DFT results

Q: What does TM give for ordered Ba0.5Sr0.5AuSF (space group P4mm) (remark: doubtful: it includes the strain energy of another functional's geometry)?
A: The formation enthalpy is -1.98 eV per atom.

Q: What does TPSS give for Zn2MgO3 (space group P-3m1) (remark: doubtful: it includes the strain energy of another functional's geometry)?
A: The formation enthalpy is -1.85 eV per atom.

Q: What does PBEsol give for PbTi4N2 (space group Cmcm)?
A: The formation enthalpy is -1.14 eV per atom.

Q: What does SevenNet-l3i5 (machine-learned potential) give for HfZn4GeO8 (space group C2/m)?
A: The formation enthalpy is -1.87 eV per atom.

Q: What does r2SCAN give for GaPd2Ba (space group Pmmn)?
A: The formation enthalpy is -0.74 eV per atom.

Task: estimate the PBEsol result for NiLiBaF6 (space group C2).
Answer: formation enthalpy -2.69 eV per atom

Q: What does r2SCAN give for ZrSc4S (space group C2/c)?
A: The formation enthalpy is -0.64 eV per atom.

Q: What does PET-OMat-S (machine-learned potential) give for Co3Ru (space group P-6m2)?
A: The formation enthalpy is 0.11 eV per atom.

Q: What does r2SCAN give for Au3Ni5Co2Fe2 (space group Cm)?
A: The formation enthalpy is 0.05 eV per atom.

Task: estimate the HSE06 result for Bi3Sc4S (space group Cmmm).
Answer: formation enthalpy -1.06 eV per atom

Q: What does r2SCAN give for Y3Lu3Zn2N2 (space group R-3m)?
A: The formation enthalpy is -0.94 eV per atom.

Q: What does r2SCAN+D3(BJ) give for C5H10N10S2 (space group P-1)?
A: The formation enthalpy is 0.18 eV per atom.

Q: What does PET-OMAD-S (machine-learned potential) give for ordered Mg0.2Cd0.4Hg0.4Se (space group C2/m)?
A: The formation enthalpy is -0.46 eV per atom.

Task: estimate the PBEsol result for Y5SbBi4 (space group I4/m).
Answer: formation enthalpy -1.01 eV per atom

Q: What does optPBE-vdW give for orthorhombic osmium diboride (space group Pmmn)?
A: The formation enthalpy is -0.17 eV per atom.

Q: What does LDA give for AuNi5 (space group P4/mmm)?
A: The formation enthalpy is 0.09 eV per atom.

Q: What does PBEsol give for CoRhIrV (space group Pmmm)?
A: The formation enthalpy is -0.37 eV per atom.

Q: What does PET-OMAD-S (machine-learned potential) give for Al2Ga2Sc3N7 (space group R3m)?
A: The formation enthalpy is -1.29 eV per atom.

Task: estimate the MACE-MPA-0 (machine-learned potential) result for YPtPdIn (space group P63mc).
Answer: formation enthalpy -0.91 eV per atom

Task: estimate the r2SCAN result for Cu3AsTe4 (space group I-42m).
Answer: formation enthalpy -0.07 eV per atom

In the lab, FeCo2Si (Fm-3m) shows a formation enthalpy of -154 kJ/mol (powder, 298 K, high-temperature direct synthesis calorimetry).
Q: What does r2SCAN give for FeCo2Si (space group P42/mmc) (remark: doubtful: it includes the strain energy of another functional's geometry)?
A: The formation enthalpy is -0.32 eV per atom.

Q: What does HSE06 give for Ni2RhRu7 (space group P3m1) (remark: doubtful: it includes the strain energy of another functional's geometry)?
A: The formation enthalpy is 0.13 eV per atom.

Task: estimate the PET-OMAD-S (machine-learned potential) result for TiGeSe (space group P4/nmm).
Answer: formation enthalpy -0.87 eV per atom

Task: estimate the HSE06 result for Co6NiGe (space group P-6m2) (remark: doubtful: it includes the strain energy of another functional's geometry).
Answer: formation enthalpy -0.04 eV per atom